DFT results

1. SnO₂ (Fd3̄m): GW (G₀W₀@HSE06) computed band-gap energy 4.55 eV [measured: SnO2 (P42/mnm): band gap 3.6 eV (0 K)]
2. ScHfP2 (R-3m): N12 lowest zone-center optical phonon frequency (negative if imaginary) 172.2 cm^-1
3. CuAuSn8 (C222), +1.6% biaxial strain in the (010) plane: r2SCAN unit cell dimension a 6.511 Å, unit-cell parameter b 11.69 Å, c-axis length 6.538 Å, volumetric mass density 8.076 g cm⁻³, average nearest-neighbor distance ⟨dNN⟩ 2.799 Å, shortest bond length from Au to its first coordination sphere 2.904 Å
4. C4H6N2S2Sn (Pmmn), at 2 GPa: revM11 computed minimum direct band gap 10.29 eV
5. Ti₅Ni₆Cu (Immm): BEEF-vdW (remark: doubtful: it includes the strain energy of another functional's geometry) formation energy -0.32 eV atom⁻¹
6. C6H2Cl2O4 (P21/c), at 6 GPa: r²SCAN+D3(BJ) V/N 10.0 Å3/atom [measured: C6H2Cl2O4 (P21/c) at ambient pressure: volume 12.31 Å³/atom (100 K, diffraction)]
7. CoNiSi₂ (Pmc2₁), biaxially strained by -0.5% in the (001) plane: r2SCAN computed band-gap energy 0.00 eV
8. CsSrBi (P4/nmm), at p = 1 GPa: HSEsol (remark: doubtful) direction-averaged hole mass mh (harmonic mean) 0.945 mₑ
9. Zn₄S₃Te (Pm): Stillinger-Weber (force field) GH 33.32 GPa, Young's modulus E in the Hill approximation 88.50 GPa, VRH Poisson's ratio 0.328, polycrystalline P-wave velocity 5.352 km s⁻¹, vt (polycrystal) 2.708 km s⁻¹, elastic-constant Debye temperature TD 321.7 K
10. Co₄Ga₃Sn (P4/mmm), under uniaxial strain of +1.5% in the [100] direction: LDA computed band-gap energy 0.00 eV
11. AgSnSb (P3m1), biaxially strained by +1% in the (0001) plane: HSE12s computed band-gap energy 0.00 eV
12. Ca2AuP (R3m): r²SCAN+D4 formation energy -0.96 eV atom⁻¹